Calculated properties

According to HSE, a neutral Zr self-interstitial in Zr₃NO in R3̄ (30-site supercell, all Δμ = 0 relative to the elemental phases) (remark: doubtful: it includes the strain energy of another functional's geometry) has an E_form of 5.3 eV. According to HSE, the (110) chalcopyrite silver indium selenide surface (film thickness 8.6 Å) has a theoretical bandgap energy of 2.0 eV. In the lab, bulk AgInSe2 (I-42d) shows a band gap of 1.18 eV. According to mBEEF, the (112̄0) surface of Sr-Co-Ni compound SrCoNi₂ in R3̄m (film thickness 8.0 Å) has a net spin moment of 0.7 μB/atom. According to HSE, La₆Ni₂In₂SbS₁₃ in P3 (remark: not the ground state) has a maximum site-projected spin moment of 1.554 Bohr magnetons. At the r²SCAN level, a Ru dopant on an Ag site in chalcopyrite silver aluminum selenide (1 in every 10 substituted) shows a theoretical largest gap near E_F of 0.867 eV and a theoretical ε(lowest unoccupied) − ε(highest occupied) of 0.867 eV. Experimentally, undoped AgAlSe2 (I-42d) has a band gap of 2.55 eV. At the HSE level, a neutral Au vacancy defect (6-fold site) in Sr-Pd-Au compound SrPdAu₄ in P6̄m2 (cell size N_atoms = 36) (remark: doubtful) shows a mean density of states in a window of roughly ±0.4 eV centred on E_F of 0.198 states/eV per atom. At the r2SCAN-L level, a Ge dopant on an Al site in V-Al compound VAl₁₂ in Im3̄ (1 in every 24 substituted) shows a mean density of states in a window of roughly ±0.4 eV centred on E_F of 0.477 states/eV per atom. At the HSE level, the (101̄0) surface of Ba-Cu-Al compound BaCu₂Al in R3̄m (film thickness 7.4 Å) shows a vacuum work function of 3.4 eV.